Calculated properties

[SevenNet-0 (machine-learned potential)] Be4Hg2S3Se3 [P3m1]: volume = 20 Å³ per atom
[r2SCAN] IrTiSi [P-62m]: volume = 14 Å³ per atom
[SCAN+rVV10] BiSb3STe5 [R3m]: volume = 31 Å³ per atom
[r2SCAN] CrFe4Pd [F-43m]: volume = 13 Å³ per atom
[HSE06] In2Ga2AsSbP2 [Pm]: volume = 26 Å³ per atom
[vdW-DF-C09] Cu3Rh [P-6m2]: volume = 12 Å³ per atom
[HSEsol] In2AlPd9 [Immm], +1.6% biaxial strain in the (001) plane: volume = 15 Å³ per atom
[r2SCAN] V2C [P-31m]: volume = 11 Å³ per atom [experiment: V2C (Pbcn): volume = 10.99 Å³/atom (diffraction)]
[PET-MAD-S 1.6 (machine-learned potential)] TiPt4Al [Cmmm], +2% biaxial strain in the (001) plane: volume = 15 Å³ per atom
[rSCAN] CuLaSb [P63/mmc]: volume = 25 Å³ per atom
[WC] ordered Sn0.5Ge0.5As [I-42d]: volume = 25 Å³ per atom
[r2SCAN] half-Heusler CoTiSb, +0.8% biaxial strain in the (001) plane: volume = 17 Å³ per atom
[PBEsol] orthorhombic perovskite ScLaO3, +2.4% uniaxial strain along [010]: volume = 13 Å³ per atom [experiment: unstrained ScLaO3 (Pnma): volume = 13.31 Å³/atom (diffraction)]
[r2SCAN+rVV10] ordered PbSe0.6Te0.4 [C2/m]: volume = 31 Å³ per atom
[LDA] Al4NP2As [Pmm2], +0.5% uniaxial strain along [001]: volume = 18 Å³ per atom
[vdW-DF3-opt1] SnZrTe4 [P3m1]: volume = 31 Å³ per atom
[TPSS] GaZr3 [P63/mmc]: volume = 20 Å³ per atom
[BEEF-vdW] Al6P5As [C222], +2.4% uniaxial strain along [010]: volume = 21 Å³ per atom
[HSEsol] Fe2MnTi3 [P4/mmm], at 8 GPa: volume = 12 Å³ per atom
[r2SCAN] InMoO4 [I41md]: volume = 12 Å³ per atom
[PBEsol] InLa2Ge [Amm2]: volume = 29 Å³ per atom
[optPBE-vdW] MgScPtRh [F-43m]: volume = 16 Å³ per atom
[MS2] Pb3GeO8 [R-3]: volume = 12 Å³ per atom
[r2SCAN+SOC] GaAgSTe [I212121]: volume = 26 Å³ per atom
[rVV10] Sn2ZrS5Se [P3m1]: volume = 24 Å³ per atom
[r2SCAN] ordered NbAs0.25P0.75 [Pmm2], -1.5% biaxial strain in the (001) plane: volume = 16 Å³ per atom
[LDA] InSn2Au3 [P-6m2]: volume = 21 Å³ per atom
[optPBE-vdW] ZnYP [P-6m2]: volume = 19 Å³ per atom
[PBEsol] GaMoSb [I4mm]: volume = 17 Å³ per atom
[HSE06] SrZn2Al2 [Fmmm]: volume = 21 Å³ per atom
[HSE06] AlGaZnS3O [P1]: volume = 19 Å³ per atom
[HSE06] BiMgCs [P4/nmm]: volume = 39 Å³ per atom